Simulation summary

| Formula | Symmetry | Functional | Compression modulus [GPa] | observed |
|---|---|---|---|---|
| Rb₂(OH)Br | P2₁/m | r2SCAN+rVV10 | 18 | - |
| MnTi(SO₄)₃ | R3c | r2SCAN+U | 57 | - |
| BaCu₂Te₂Se₆ | P-1 | r2SCAN+rVV10 | 23 | - |
| Sr₃Fe₂O₅Br₂ | I4/mmm | r2SCAN+U+rVV10 | 57 | - |
| CuGaGeS₄ | I-4 | r²SCAN | 52 | - |
| Ti₂Pt₂InBi | I-42d | r²SCAN | 135 | - |
| double perovskite Nd₂CoMnO₆ | - | r2SCAN+U | 174 | - |
| RaF₂ | Fm-3m | r²SCAN | 56 | - |
| CaCuO2 | P4/mmm | r²SCAN | 137 | bulk modulus 96 GPa |
| FePt₅As | P4/mmm | r²SCAN | 218 | - |
| Sr₃Pt₂Cu₄ | C2/m | r²SCAN | 65 | - |
| HfPd₄In₃ | I4/mmm | r²SCAN | 141 | - |
| InNb2S4 | Imm2 | r²SCAN | 49 | - |
| TaV2Te6 | C2/m | r2SCAN+rVV10 | 30 | - |
| BaTi4O9 | Pmmn | r²SCAN | 154 | - |
| CrB-type NbB | - | r²SCAN | 273 | - |